In4AuPdSr2 (space group Amm2, orthorhombic) was studied in GGA-PBEsol, where its mean atomic volume equals 24.4 Å^3/atom.
AlAu4Ag4 (space group Cm, monoclinic) was studied in PET-OMAD-S (machine-learned potential), where its mean atomic volume equals 16.6 Å^3/atom.
scheelite-type RbO4I was studied in r²SCAN, where its mean atomic volume equals 18.9 Å^3/atom. In the lab, it shows a volume of 19.04 Å³/atom (diffraction).
Within GGA-PBEsol, Zn2AgLa (space group Fm-3m, cubic) is found to have a mean atomic volume of 19.9 Å^3/atom.
Within r²SCAN, orthorhombic perovskite OsNaO3 is found to have a mean atomic volume of 10.7 Å^3/atom.
La5Si2O12 (space group C2/m) was studied in r²SCAN, where its mean atomic volume equals 14.3 Å^3/atom.
AuBa4PSeS (space group Pm, monoclinic) was studied in HSE, where its mean atomic volume equals 35.8 Å^3/atom.
Cs2TcBr6 (space group Fm-3m) was studied in MACE-MPA-0 (machine-learned potential), where its mean atomic volume equals 37.5 Å^3/atom.